DFT results

Calculations on the antifluorite Rb₂S (111) surface (9.0 Å film) with PBE yield a calculated minimum vertical band gap of 1.893 eV.

With PBEsol+D3, we obtain for alpha-Li₂O a calculated minimum vertical band gap of 5.103 eV.

With LDA, we obtain for the (11-20) surface of MgCdZn3S5 (R3m) (3.8 Å film) a calculated minimum vertical band gap of 2.495 eV.

With r2SCAN, we obtain for the LiCuS (112̄0) surface (P6₃/mmc) (5.8 Å film) a calculated minimum vertical band gap of 2.687 eV.

With HSE06@PBE, we obtain for the CsTlClI (110) surface (P4mm) (10.5 Å film) a calculated minimum vertical band gap of 3.591 eV.

Calculations on the In₄P₂AsSb (010) surface (Cm) (6.4 Å film) with PBE yield a calculated minimum vertical band gap of 0.679 eV.

Calculations on a sheet of WMo3SSe7 (Cm) (2 layers) with optB86b-vdW yield a calculated minimum vertical band gap of 1.397 eV.

With PBEsol, we obtain for the KNa₂AsO₄ (100) surface (I4̄2m) (8.6 Å film) a calculated minimum vertical band gap of 3.211 eV.

Calculations on the hexagonal GeO₂ (0001) surface (9.6 Å film) with optB86b-vdW yield a calculated minimum vertical band gap of 3.342 eV. Experimentally, bulk GeO2 (hexagonal, quartz type, P3121) has a band gap of 6.6 eV.

Calculations on a 2D sheet of HfSnS₂Se₂ (Pm) (2 layers) with HSE06 (remark: doubtful: the gap is so narrow that the bands may be crossed or inverted) yield a calculated minimum vertical band gap of 1.103 eV.

Calculations on the IrSbS (100) surface (Pmn2₁) (7.7 Å film) with LAK (remark: doubtful: the gap is so narrow that the bands may be crossed or inverted) yield a calculated minimum vertical band gap of 0.142 eV.

With PBEsol, we obtain for the In₂O₃ (010) surface (Pbcn) (5.6 Å film) a calculated minimum vertical band gap of 0.552 eV. When bulk In2O3 (Ia-3) is measured, the band gap is 2.93 eV (single crystal, photoelectron spectroscopy).